First-principles data

SevenNet-0 (machine-learned potential) predicts that Li<sub>3</sub>PO<sub>4</sub> in I-42m (remark: without LO-TO splitting) has a top zone-centre optical mode of 954 cm-1. In experiments on Li3PO4 (Pnma), the highest zone-centre phonon is 1153 cm⁻¹ (powder, infrared absorption). EAM (force field) gives Ta<sub>4</sub>W<sub>5</sub> in P-3m1 (remark: without LO-TO splitting) a top zone-centre optical mode of 187 cm-1. PBEsol gives BaSr<sub>2</sub>Zn<sub>4</sub> in Immm (remark: without LO-TO splitting) a top zone-centre optical mode of 150 cm-1. MACE-MPA-0 (machine-learned potential) predicts that ZrPd<sub>2</sub>NiSi<sub>4</sub> in Pm (remark: without LO-TO splitting) has a top zone-centre optical mode of 369 cm-1.